Computed values

BiMgSbF12 (space group #1), +3% biaxial strain in the (001) plane, other dimensions held | rVV10 (remark: without LO-TO splitting) | highest zone-center phonon frequency: 635 cm⁻¹
AgPt2B (space group #164) | DFT-r2SCAN (remark: without LO-TO splitting) | highest zone-center phonon frequency: 496 cm⁻¹
Mg2CdZnTe4 (space group Cm), +1.5% uniaxial strain along [010], other dimensions held | DFT-r2SCAN | mean distance to the nearest neighbour: 2.744 Å | shortest distance from Te to its first shell of neighbours: 2.680 Å | longest distance from Te to its first shell of neighbours: 2.849 Å
LiRbSO4 (space group #216) | vdW-DF2 | volume: 16.9 Å³ per atom [expt.: LiRbSO4 (P21/c): volume = 15.01 Å³/atom (diffraction)]
LiNaSe2 (space group #187) | DFT (LDA) | elastic constant C13: 15.86 GPa | elastic constant C33: 139.1 GPa | elastic constant C44: 2.48 GPa | Poisson's ratio (Hill average): 0.391
CuAg2GeTe4 (space group #121) | DFT (LDA) | formation energy: -0.01 eV per atom
BaLiAs (space group #194) | DFT (LDA) | hole mass (harmonic mean over directions): 0.178 m_e
CsHBrI (space group #6) | DFT (LDA) (remark: without LO-TO splitting) | highest zone-center phonon frequency: 873 cm⁻¹